Formula  Symmetry  Functional  Remark  Result  observed
La₃MnFe₂C₆(100) surface  Amm2, No. 38  r2SCAN  -  surface energy per unit area 1.42 J m⁻²  -
Ti6Ge  P31m  r2SCAN  the magnetic order is undecided  magnetization M 0.09 μB/atom  -
ordered Rb₀.₅Li₀.₅C  P4/nmm, No. 129  HSE06  -  calculated minimum direct band gap 5.47 eV  -
Ti₅Co₂NiC₅  P4/mmm, No. 123  r2SCAN  -  maximum on-site magnetic moment 1.81 μB; magnetization 0.00 T; magnitude of the spin polarization at the Fermi level 0.00 %; lowest energy among non-FM spin configurations, referenced to FM -4.3 meV per magnetic atom  -
MgHfS₂  P6₃/mmc, No. 194  HSE06  -  calculated E_gap 0.74 eV  -
Cu₂ZrRuO₆  Ibca, No. 73  r²SCAN+U  -  maximum on-site magnetic moment 1.13 μB; magnetization 0.00 T; lowest energy among non-FM spin configurations, referenced to FM -61 meV per magnetic atom  -
ZnWSiN₄  Pna2₁, No. 33  r2SCAN  -  volume 12.9 Å³/atom  -
MnRhAl₂  I4/mmm, No. 139  PBEsol  -  bulk modulus B 158 GPa  -
VHBr  Pmmn, No. 59  r²SCAN+rVV10  -  bulk modulus B 30 GPa  -
FeTe2  Pnma  r²SCAN+rVV10  -  volume 21.5 Å³/atom  FeTe2 (Pnnm): volume = 21.44 Å³/atom (diffraction)
Y₄B  P3̄1m, No. 162  r2SCAN  the magnetic order is undecided  magnetization M 0.13 μB/atom  -
Cd₂Nb₂O₆F  Fd3̄m, No. 227  r2SCAN  -  magnetization M 0.00 μB/atom  -
V₂FeC₂  I4/mmm, No. 139  r2SCAN  -  calculated E_gap 0.00 eV  -
Ni2HfO5  Cmcm  r²SCAN+U  -  volume 11.5 Å³/atom  -
Pd₂TiO₆(111) surface  P4₂/mnm, No. 136  r2SCAN  may be polar  surface energy per unit area 1.49 J m⁻²  -
Y₂CuFeO₅  Pmn2₁, No. 31  r²SCAN+U  -  E(lowest collinear) − E(spin spiral) 4.3 meV per magnetic atom; twist rate of the spin spiral 267 ° per nm; spin-spiral period length 2π/q 13 Å; departure from collinearity between the closest mutually rotated neighbouring moments in the spiral 86 deg  -